Simulation summary

As measured, unstrained PtS (P42/mmc) has a volume of 18.36 Å³/atom (diffraction).
Q: What does CHGNet 0.3.0 (machine-learned potential) give for tetragonal PtS (uniaxially strained by -1% along [100])?
A: The mean atomic volume is 19 A^3/atom.

Task: estimate the r²SCAN result for BaSrNF (R3m, #160).
Answer: mean atomic volume 21 A^3/atom

Q: What does PET-OMAD-S (machine-learned potential) give for InGa3BNP4 (Cm, #8)?
A: The mean atomic volume is 17 A^3/atom.

Experiment gives unstrained BaZnO2 (P3121) a volume of 16.84 Å³/atom (diffraction).
Task: estimate the r²SCAN+D3(BJ)-ATM result for BaZnO2 (Cmcm) (+2% biaxial strain in the (010) plane).
Answer: mean atomic volume 16 A^3/atom

Task: estimate the vdW-DF-C09 result for BaGa4Al3 (P4/mmm).
Answer: mean atomic volume 22 A^3/atom

Q: What does PET-MAD-S 1.6 (machine-learned potential) give for YAgCuIn (Imm2, #44)?
A: The mean atomic volume is 20 A^3/atom.

Experiment gives Zr2Ni (I4/mcm) a volume of 18.32 Å³/atom (diffraction).
Task: estimate the EAM (force field) result for C16 Zr2Ni (I4/mcm).
Answer: mean atomic volume 18 A^3/atom

Task: estimate the SevenNet-l3i5 (machine-learned potential) result for Ca2Au2PSb (P3m1, #156) (at 4 GPa).
Answer: mean atomic volume 22 A^3/atom

When unstrained TiC (Fm-3m) is measured, the volume is 10.13 Å³/atom (diffraction).
Task: estimate the GGA-PBEsol result for rock-salt TiC (Fm-3m) (+1.5% uniaxial strain along [001]).
Answer: mean atomic volume 10 A^3/atom

As measured, unstrained LuTaO4 (P2/c) has a volume of 11.92 Å³/atom (diffraction).
Q: What does PET-MAD-S 1.6 (machine-learned potential) give for M-type LuTaO4 (C2/c) (-0.8% biaxial strain in the (001) plane)?
A: The mean atomic volume is 12 A^3/atom.

Q: What does r²SCAN give for InAlSb2 (P3m1, #156) (ε_biax = +4.5% in the (11-20) plane)?
A: The mean atomic volume is 34 A^3/atom.

Task: estimate the rev-vdW-DF2 result for Ti2MoNbRu4 (P4/mmm, #123).
Answer: mean atomic volume 15 A^3/atom

Experiment gives BaAu2Sn2 (P4/nmm) a volume of 25.76 Å³/atom (273 K, diffraction).
Task: estimate the r²SCAN result for BaAu2Sn2 (P2_1/m, #11).
Answer: mean atomic volume 26 A^3/atom

Task: estimate the HSE result for Y3RhGa3Si2 (P-62m, #189).
Answer: mean atomic volume 19 A^3/atom

In experiments on S (Fddd), the volume is 25.78 Å³/atom (diffraction).
Task: estimate the rev-vdW-DF2 result for S (Cmcm, #63).
Answer: mean atomic volume 24 A^3/atom

Task: estimate the GGA-PBEsol result for CaPd3ZnAl (P2/m, #10).
Answer: mean atomic volume 17 A^3/atom